DFT results

Formula	Space group	Functional	Remark	Result	experiment
(110)-oriented Zr5S2 surface	C2/c, No. 15	DFT (r2SCAN)	-	work function Φ 3.0 eV	-
MgInGaO4	Imma, No. 74	DFT (r2SCAN)	-	calculated density 5.74 g/cm³; decomposition energy ΔEd (compound minus competing phases) 41 meV/atom; cohesive energy (E_coh) 4.86 eV atom⁻¹	-
V7W	R-3m, No. 166	DFT (r2SCAN)	the magnetic order is undecided	maximum local magnetic moment 0.63 μB; saturation magnetisation μ_0M_s 0.00 T; absolute value of the spin polarization at EF 0.00 %; ferromagnetic stabilization energy relative to the lowest competing magnetic order -4 meV per magnetic atom	-
MgMoN2	P6_3/mmc, No. 194	r2SCAN, Reuss's bound at 300 K	-	Reuss bulk modulus KR at 300 K (r2SCAN) 253.9 GPa	-
CaSnTe2	R-3m, No. 166	r2SCAN+rVV10	-	formation enthalpy -1.1 eV atom⁻¹	-
Ge3P4	P-43m, No. 215	hybrid DFT (HSE06)	-	calculated Eg^dir 0.81 eV	-
BaVN2	Cmce	DFT (r2SCAN)	-	formation enthalpy -1.3 eV atom⁻¹	-
spinel magnesium scandium selenide	Fd-3m, No. 227	hybrid DFT (HSE06)	-	calculated energy band gap 2.0 eV	optical gap = 2.3 eV (a weak edge, below a stronger one near 2.8 eV, at 295 K, from a Tauc plot of absorption, on a powder)